Simulation summary

According to DFT (PBEsol), tetragonal Sc4Ga2N (I4/mmm, no. 139) (constrained to the Y4Ga2N lattice) (remark: doubtful) has a resistivity from phonons at 300 K (in the basal plane) of 574.4 μΩ cm, a resistivity from phonons at 300 K (along c) of 722.0 μΩ cm, an electron-phonon coupling constant λ of 1.968 and an electrons' mean free path at 300 K of 0.844 nm.
At the DFT (PBEsol) level, tetragonal nickel germanide (P4/nmm, no. 129) shows a resistivity from phonons at 300 K (in the basal plane) of 13.00 μΩ cm, a resistivity from phonons at 300 K (along c) of 7.864 μΩ cm, an electron-phonon coupling constant λ of 0.251 and an electrons' mean free path at 300 K of 12.65 nm. In experiments on NiGe (Pnma), the resistivity is 22 μΩ cm (film, 295 K).
According to r2SCAN meta-GGA, tetragonal Ti2PtPdCu2Al2 (P-4m2, no. 115) has a resistivity from phonons at 300 K (in the basal plane) of 75.49 μΩ cm, a resistivity from phonons at 300 K (along c) of 86.11 μΩ cm, an electron-phonon coupling constant λ of 0.426 and an electrons' mean free path at 300 K of 3.159 nm.
According to r2SCAN meta-GGA, D019 WIr3 has a resistivity from phonons at 300 K (in the basal plane) of 19.65 μΩ cm, a resistivity from phonons at 300 K (along c) of 15.66 μΩ cm, an electron-phonon coupling constant λ of 0.404 and an electrons' mean free path at 300 K of 6.689 nm.